Mo15Nb (space group No. 221), neutral Nb on the Mo site (site 4 of 4), 32-atom cell, Nb-rich by DFT (PBEsol) -> formation energy -0.36 eV
Na5RbAs2 (space group No. 71), (010) surface plane, 8.9 Å film by r²SCAN+D3(BJ) -> ionization energy 2.67 eV
Cu4Pt5W (space group No. 123) by BEEF-vdW -> density of states within about 0.2 eV of the Fermi level 0.716 states/eV per atom
Sc10Sb3Te3 (space group No. 189) by OFR2 -> density of states within about 0.4 eV of the Fermi level 0.783 states/eV per atom
CuGdOSe (space group No. 129), (100) surface plane, 7.8 Å film by TASK -> largest spin moment on one atom 6.753 μB
Al2Sr (space group No. 191), (11-20) surface plane, 6.9 Å film by DFT-LDA -> density of states within about 0.2 eV of the Fermi level 0.880 states/eV per atom
ZrPd2Cu, (100) film, about 8 Å thick ({110} on the underlying tetragonal axes), with Au for the outermost Cu by DFT-LDA -> density of states within about 0.2 eV of the Fermi level 0.839 states/eV per atom
AlZnDy (space group No. 189) by mBEEF -> density of states within about 0.4 eV of the Fermi level 1.185 states/eV per atom, spin polarisation near the Fermi level -64.29 %, largest spin moment on one atom 4.437 μB
NiV3 (space group No. 223), Nb on the vanadium site, 1 in 24 by vdW-DF2 (remark: doubtful: it includes the strain energy of another functional's geometry) -> substitution energy 0.34 eV
SnPb4SSe4 (space group No. 87), (100) surface plane, 9.5 Å film by EV93 -> ionization energy 4.15 eV
WInO4 (space group P21/c) by PET-OMAD-S (machine-learned potential) -> lowest optical phonon at the zone centre (negative if imaginary) 80.60 cm⁻¹
Li2BaMg2Si2 (space group R-3m), (10-10) surface, 6.5 Å film by DFT-LDA -> work function 3.31 eV
CdMg2Te3 (space group No. 9), (010) surface plane, 13.7 Å film by DFT-LDA (remark: doubtful: it includes the strain energy of another functional's geometry) -> surface energy 0.38 J/m2
Pd3S (space group No. 63), P on the S site, 6.25% P by r²SCAN+SOC -> density of states within about 0.4 eV of the Fermi level 0.523 states/eV per atom
AlTa4C3 (space group No. 194), F on the C site (site 2 of 2), 16.7% F by HSE06 hybrid DFT -> density of states within about 0.4 eV of the Fermi level 0.348 states/eV per atom
antiperovskite SnCa3O by MS1 -> volume 23.0 Å³/atom; vs experiment: volume = 22.59 Å³/atom (diffraction)